DFT results

* PbCl2 (P4_2/mnm), keeping the CaCl2 lattice: GLLB-SC theoretical smallest direct gap 4.347 eV; vs measured: unstrained PbCl2 (orthorhombic, Pnma): band gap 4.86 eV (5 K, from n=1 and n=2 excitons, assumed hydrogenic, exciton series)
* YCu2PS2 (I4/mmm): DFT (PBE) (remark: doubtful: it includes the strain energy of another functional's geometry) formation energy -0.52 eV per atom
* ScInGa2O6 (P-3m1): GW (G₀W₀@PBEsol) theoretical band gap 3.67 eV
* fluorite-type CoSi2, (111) in-plane biaxial strain of -2.25%: DFT (PBEsol) lattice constant a 5.269 Å, density 5.233 g/cm³, mean distance to the nearest neighbour 2.273 Å, shortest distance from Co to its first shell of neighbours 2.273 Å, longest distance from Co to its first shell of neighbours 2.309 Å, strain normal to the (111) plane 1.969 %; vs measured: unstrained CoSi2 (CaF2 type (C1), Fm-3m): a = 5.367 Å (X-ray diffraction); unstrained CoSi2 (Fm-3m): density 4.9 g/cm³ (300 K)
* Sb2WO6 (Aea2), (010) in-plane biaxial strain of +1%: DFT (PBEsol) longest distance from Sb to its first shell of neighbours 2.351 Å, strain normal to the (010) plane -1.510 %
* CdZnSe2 (P-3m1): r2SCAN+rVV10 (remark: doubtful: the result may have an error that comes from the set-up or the analysis) electron effective mass 0.18 electron masses
* TiNbO4 (I4_1md): PET-OMat-S (machine-learned potential) volume 11.6 Å³ per atom
* Sn3SSe5, sheet: DFT (PBEsol) (remark: doubtful) ionization energy 5.96 eV
* PdNi3Si4 (Pm), +0.75% biaxial strain in the (001) plane: GFN1-xTB (tight binding) (remark: doubtful: it relaxed to a cell whose proportions differ from the given one's by over 8%) energy relative to the unstrained cell 0.433 meV/atom, mean in-plane stress, positive in tension 0.888 GPa
* AgY3S3TeSe (P-6): SevenNet-0 (machine-learned potential) volume 38.5 Å³ per atom
* B2 CoAl (Pm-3m), on the lattice of CoFe: LDA (VWN) density of states within about 0.2 eV of the Fermi level 0.471 states/eV per atom, mean Fermi velocity 3.226 10⁵ m/s, largest spin moment on one atom 0.000 μB
* La3ScAl2O9 (P4/mmm): PET-OMat-S (machine-learned potential) shear modulus (Hill average) 56.80 GPa, Young's modulus (Hill average) 154.0 GPa, elastic constant C11 323.2 GPa, elastic constant C12 99.81 GPa, elastic constant C13 104.7 GPa, elastic constant C33 331.5 GPa
* Ag, under 4 GPa pressure: DFT (PBE) density of states within about 0.2 eV of the Fermi level 0.267 states/eV per atom, mean Fermi velocity 14.13 10⁵ m/s
* Al3PBiSb (P3m1): DFT (PBE) shear modulus (Hill average) 27.19 GPa, Young's modulus (Hill average) 69.41 GPa, elastic constant C11 89.50 GPa, elastic constant C12 36.93 GPa, elastic constant C13 26.53 GPa, elastic constant C33 107.2 GPa
* WMoSe2Te2 (P3m1), under uniaxial strain of +1.6% in the [1-100] direction: rev-vdW-DF2 mean transverse strain -0.314 %
* Li4AuCuSb2 (R3m), +2% biaxial strain in the (0001) plane: optB88-vdW energy relative to the unstrained cell 5.411 meV/atom, mean in-plane stress, positive in tension 2.398 GPa
* TaWSe2Te2 (P-6m2): rev-vdW-DF2 formation energy -0.43 eV per atom
* La4Mn3FeSi4 (I-42m): DFT (PBEsol) density of states within about 0.4 eV of the Fermi level 0.959 states/eV per atom, spin polarisation near the Fermi level -40.38 %, largest spin moment on one atom 1.714 μB
* MgZnO2 (Cm): SevenNet-0 (machine-learned potential) volume 12.3 Å³ per atom
* Pd (Im-3m): DFT (PBEsol) volume 14.7 Å³ per atom; vs measured: Pd (Fm-3m): volume 14.75 Å³/atom (diffraction)
* InTe (P6_3/mmc): PBE+D3(BJ) volume 35.4 Å³ per atom; vs measured: InTe (Fm-3m): volume 29.22 Å³/atom (diffraction)
* CoSn2 (I4/mcm), (001) in-plane biaxial strain of +3%: DFT (PBE) lowest optical phonon at the zone centre (negative if imaginary) 80.76 cm⁻¹
* CdTe (P63/mmc): r2SCAN meta-GGA volume 28.5 Å³ per atom; vs measured: CdTe (F-43m): volume 34.01 Å³/atom (diffraction)
* VMn5O8 (C2/m): r2SCAN meta-GGA magnetic moment 0.36 μB per atom